Calculated properties

r2SCAN+rVV10 run on RuNF2 [No. 15] finished: net magnetic moment μ = 0.00 μB per atom
DFT-r2SCAN run on K8Ag2MoS8 [No. 13] finished: net magnetic moment μ = 0.00 μB per atom
r2SCAN+rVV10 run on LaInGa2O6 [No. 73] finished: net magnetic moment μ = 0.00 μB per atom
DFT-r2SCAN run on Hf5Fe2Cu [P63/mmc] (remark: the magnetic order is undecided) finished: net magnetic moment μ = 0.00 μB per atom
DFT-r2SCAN run on BiGaO3 [No. 161] finished: net magnetic moment μ = 0.00 μB per atom
DFT-r2SCAN run on CaRuInGe2 [No. 12] finished: net magnetic moment μ = 0.00 μB per atom
r2SCAN+U run on Sr3VO5 [No. 1] finished: net magnetic moment μ = 0.00 μB per atom
DFT-r2SCAN run on Ba2Mn5N5 [No. 87] finished: net magnetic moment μ = 0.00 μB per atom
DFT-r2SCAN run on Y3VPd12 [Im-3m] finished: net magnetic moment μ = 0.00 μB per atom
r2SCAN+rVV10 run on Ru2O3(SO3) [No. 2] finished: net magnetic moment μ = 0.00 μB per atom
DFT-r2SCAN run on Ga2ZrO3 [No. 147] finished: net magnetic moment μ = 0.00 μB per atom
DFT-r2SCAN run on MoTc2Ni3Si3 [Pnma] (remark: the magnetic order is undecided) finished: net magnetic moment μ = 0.08 μB per atom
DFT-r2SCAN run on Cs2ScInSn3 [No. 62] finished: net magnetic moment μ = 0.00 μB per atom
r2SCAN+rVV10 run on PbFCl-type PrOCl [P4/nmm] (remark: 4f moments left out) finished: net magnetic moment μ = 0.00 μB per atom
DFT-r2SCAN run on V9Cr3Cu3Ga4SiC4 [No. 146] finished: net magnetic moment μ = 0.00 μB per atom
r2SCAN+U run on Mg4NiMn3O8 [No. 166] finished: net magnetic moment μ = 0.00 μB per atom
DFT-r2SCAN run on Fe3NiB2 [No. 42] finished: net magnetic moment μ = 1.23 μB per atom
DFT-r2SCAN run on ZnMn3S4 [Pmn21] finished: net magnetic moment μ = 0.00 μB per atom
DFT-r2SCAN run on NbRe2Rh5 [No. 59] finished: net magnetic moment μ = 0.00 μB per atom
r2SCAN+rVV10 run on CuRuO4 [No. 13] finished: net magnetic moment μ = 0.17 μB per atom
DFT-r2SCAN run on inverse Heusler Mn2NiSn finished: net magnetic moment μ = 0.08 μB per atom [experiment: Mn2NiSn (alloy, Fm-3m): saturation moment per atom 0.7 μB (3 K, SQUID M(H) extrapolated from 7 T to zero field)]
r2SCAN+U+rVV10 run on CaMnAl2O6 [P21/c] (remark: the magnetic order is undecided) finished: net magnetic moment μ = 0.00 μB per atom
r2SCAN+rVV10 run on W3S7 [No. 166] finished: net magnetic moment μ = 0.00 μB per atom
DFT-PBEsol run on B2 PdBe [Pm-3m] finished: net magnetic moment μ = 0.00 μB per atom